DFT results

Lu2PbPd2 [P4/mbm] | r2SCAN | DOS within ~0.2 eV of EF 0.484 states/eV per atom
cubic CaVO3 [Pm-3m], at 2.5 GPa | PBE | magnetization M 0.06 Bohr magnetons per atom
W4Se7Te [P3m1], -1.2% biaxial strain in the (0001) plane | GFN1-xTB (tight binding) | minimum optical phonon frequency ω_min at the Γ point (imaginary modes negative) 17.20 cm-1
Ge4HfN8Si [C2/m], under uniaxial strain of -2.25% in the [001] direction, other dimensions fixed | PBE | direction-averaged hole mass mh (harmonic mean) 0.504 m₀
cubic BiLi3 | LDA | mean atomic volume 17.7 Å^3/atom
AlGaP2 [P3m1], under biaxial strain of +1.2% in the (11-20) plane | LDA | mean atomic volume 20.2 Å^3/atom
Ga2Zr3 [P4/mbm] | LDA (remark: doubtful: it includes the strain energy of another functional's geometry) | formation energy per atom -0.60 eV atom⁻¹
KLi4NbO5 [P-1], under biaxial strain of +1.5% in the (001) plane | PBEsol | lattice constant a 5.848 angstrom | lattice parameter b 5.979 angstrom | c lattice constant 8.112 angstrom | density 3.281 g/cm³ | mean NN distance 1.997 angstrom | shortest bond length from Li to its first coordination sphere 1.913 angstrom [measured: KLi4NbO5 (P-1): a = 8.169, b = 5.922, c = 5.897 Å (single crystal, X-ray diffraction, on the paper's own axes)]
A15 BiNb3 | PET-OMAD-S (machine-learned potential) | mean atomic volume 18.7 Å^3/atom
Hf3O8Ti [Pmm2] | WC (remark: doubtful: it includes the strain energy of another functional's geometry) | formation energy per atom -3.52 eV atom⁻¹
O2Si [P6222], under biaxial strain of +1.2% in the (10-10) plane | HSE06@PBE | theoretical smallest direct gap 7.447 eV [measured: unstrained O2Si (P42/mnm): optical gap = 8.75 eV (single crystal, 290 K, optical absorption threshold)]
GeSe2Sn [R-3m], under biaxial strain of +2.4% in the (0001) plane | PBE | strain perpendicular to the (0001) plane -2.181 %
As7Ni12Y2 [P-6], under biaxial strain of +1% in the (0001) plane | PBE | theoretical bandgap 0.00 eV
PbSnS2 [R-3m] | LDA (remark: doubtful: it includes the strain energy of another functional's geometry) | ΔE relative to Cm 0.10 meV atom⁻¹
LiInO2 [I41/amd], +2.4% biaxial strain in the (001) plane | PBEsol | me* 0.30 m₀
AsSbSeTe2, 2D sheet | MACE-MPA-0 (machine-learned potential) | formation energy per atom -0.12 eV atom⁻¹
BSb, 2D sheet | PBEsol | minimum optical phonon frequency ω_min at the Γ point (imaginary modes negative) 101.2 cm-1
Ba2O9SrZr3 [P4/mmm] | rigid-ion Morse (force field) | bulk modulus B0 181 GPa
Ge4NiPd2Pt [Pm] | PBE | formation energy per atom -0.41 eV atom⁻¹
NbSeTe, 2D sheet | LDA | lattice constant a 3.497 angstrom | mean NN distance 2.627 angstrom | thickness excluding van der Waals radii 3.464 angstrom
AgCuTi2 [P4mm] | PET-OMat-S (machine-learned potential) | bulk modulus B0 117 GPa
HfO2 [I4/m] | rev-vdW-DF2 | theoretical smallest direct gap 4.386 eV [measured: HfO2 (monoclinic, P21/c): smallest direct gap = 5.61 eV (powder, 300 K, diffuse reflectance)]
BFe2 [I4/mcm] | PBEsol | DOS within ~0.2 eV of EF 0.834 states/eV per atom | spin polarisation near the Fermi level -11.62 % | maximum local spin moment 1.683 Bohr magnetons [measured: ordered moment = 1.9 μB (tetragonal CuAl2-type, for Fe)]
Cd3MnS4 [Pmm2] | r2SCAN | direction-averaged hole mass mh (harmonic mean) 0.530 m₀ | maximum local spin moment 4.204 Bohr magnetons